compound; symmetry; system; functional; remark; highest optical phonon frequency at Γ [cm-1]; experimental value
AuIrSn₄; No. 123; -; HSE06; without LO-TO splitting; 180; -
BiCu₂LaO₂Se₂; No. 99; (100) biaxial strain, ε = +1.5%; MACE-MPA-0 (machine-learned potential); without LO-TO splitting; 373; -
InO₃Sb; No. 160; -; LDA; without LO-TO splitting; 673; -
CdI2-type silicon(IV) sulfide; No. 164; uniaxial strain ∥ [112̄0]: +0.5%; r²SCAN+D3(BJ); without LO-TO splitting; 576; unstrained SiS2 (bulk chain structure of edge-sharing tetrahedra, Ibam): highest zone-centre phonon 630 cm⁻¹ (Raman)